First-principles data

In experiments on CO (P213), the highest zone-centre phonon is 2139 cm⁻¹ (Raman scattering). When CO [P213] is calculated with rev-vdW-DF2 (remark: without LO-TO splitting), the highest optical phonon frequency at Γ is 2123 cm⁻¹.